Simulation summary

compound & space group & system & method & result & experiment \\
\hline
τ-MnAl & P4/mmm & (101) surface & r²SCAN & workfunction 4.66 eV & - \\
Gd$_{2}$O$_{3}$ (gadolinia) & Ia$\bar{3}$, no. 206 & - & HSE06 & calculated smallest direct band-gap energy E$_{g}$,dir 5.18 eV & Gd2O3 (C2/m): optical gap 5.1 eV (roughly, at an unstated temperature, by electron energy-loss spectroscopy, on a thinned polycrystal) \\
iron indium silicide Fe$_{5}$In$_{3}$Si$_{2}$ & Cmcm, no. 63 & - & r²SCAN & net spin moment 0.00 μB per atom & - \\
Fe13Ga3 & Amm2 & (100) surface & r²SCAN & r2SCAN E$_{ads}$(NH$_{3}$, molecular) -0.61 eV & - \\
wollastonite (calcium metasilicate) & P$\bar{1}$, no. 2 & cobalt incorporated on the calcium sublattice (Co$_\text{Ca}$) & the study of a defect in HSE06 (in r²SCAN's lattice) & donor ionisation energy E$_{C}$ − E$_{D}$ calculated with HSE06 5.46 eV; E$_{A}$ − E$_{VBM}$ of the defect (HSE06) 5.43 eV; min(E$_{T}$ − E$_{V}$, E$_{C}$ − E$_{T}$) for the deepest defect level in HSE06 1.25 eV & - \\
(10$\bar{1}$3) intermetallic YHgIn surface & P6$_{3}$mc, no. 186 & - & r²SCAN & surface energy 1.10 J m⁻² & - \\
Ti2RhAl & I4/mmm & (112) surface & r²SCAN & workfunction 4.38 eV & - \\
ordered Mg$_{0.125}$Cd$_{0.875}$O & P3m1, no. 156 & - & the study of doping limits (r²SCAN, against HSE06's band edges) & n-type doping limit below the conduction band minimum -2.10 eV & - \\
NaGaO$_{2}$ (sodium gallate) & Pna2$_{1}$, no. 33 & (100) face & r²SCAN & valence band maximum below the vacuum level 5.14 eV & - \\
Sc3Ge4 & Cmcm & - & r²SCAN+rVV10 & shear modulus 60 GPa; modulus of elasticity 148 GPa & - \\
yttrium iridium oxide Y$_{2}$IrO$_{6}$ & P2$_{1}$/c, no. 14 & - & r²SCAN & calculated smallest direct band-gap energy E$_{g}$,dir 0.68 eV & - \\
BaAg3Zn2 & P6/mmm & (30-31) surface & r²SCAN+rVV10 & workfunction 3.33 eV & - \\